Task: estimate the r2SCAN result for the (11-2) surface of Fe4Rh3 (space group C2/m).
Answer: surface energy γ 2.23 J m⁻²

Q: What does r2SCAN give for LaIn3S6 (space group P21/m)?
A: The clamped-ion permittivity ε_∞ computed with the r2SCAN functional is 7.57.

Q: What does r²SCAN+rVV10 give for ZrW2O8 (zirconium tungstate) (space group P-3m1)?
A: The top of the phonon spectrum at Γ with the LO–TO correction applied is 1048 cm⁻¹ and the total (electronic + ionic) dielectric constant normal to the layers is 6.22.

Q: What does r2SCAN give for BaPdZn (space group P63/mmc)?
A: The enthalpy of formation is -0.55 eV atom⁻¹.

Q: What does r²SCAN+rVV10 give for Ti2Ge (space group P63/mmc)?
A: The magnetic moment per atom is 0.00 μ_B/atom.

Q: What does r2SCAN give for anti-CdI2-type ditantalum carbide?
A: The elongation of the crystal's equilibrium form is 1.01, the flatness of the Wulff construction is 1, the Wulff area ratio A_{hkl}/A_total for the dominant form is 74.6 %, the weighted surface energy of the Wulff shape is 2.85 J m⁻², the formation energy of a 5 nm nanoparticle is -0.363 eV atom⁻¹ and the Wulff shape sphericity Ψ is 0.88.

Task: estimate the r2SCAN result for Ba3Bi2O (space group Pbam) (spin-restricted).
Answer: average volume per atom 35.9 A^3/atom

Q: What does r²SCAN+rVV10 give for the BaPd3Si (010) surface (space group Imma)?
A: The surface energy γ is 1.33 J m⁻².

Task: estimate the r2SCAN result for simple hexagonal elemental tin.
Answer: average volume per atom 27.5 A^3/atom
In the lab, Sn (I41/amd) shows a volume of 27.06 Å³/atom (298 K, diffraction).

Task: estimate the r2SCAN result for the (110) surface of La3AlO6 (space group Cmc21).
Answer: valence band maximum below the vacuum level 4.77 eV

Task: estimate the PBEsol result for the (100) surface of Fe5Pd7 (space group P4/mmm).
Answer: surface energy γ 2.12 J m⁻²

Task: estimate the r2SCAN result for the Ca3Pd6Bi5 (011) surface (space group Immm).
Answer: surface energy γ 0.56 J m⁻²

Task: estimate the r2SCAN result for TiV2N (space group I4/mmm).
Answer: magnetic moment per atom 0.00 μ_B/atom

Q: What does HSE06 give for CrVO4-type indium orthophosphate?
A: The calculated E_g^dir is 4.83 eV.

Q: What does r²SCAN+U give for CaLaMgWO6 (space group Pc)?
A: The bulk modulus B is 138 GPa.

Q: What does r²SCAN+rVV10 give for PtSbS (space group P213)?
A: The γ (most stable face and termination) is 0.55 J m⁻².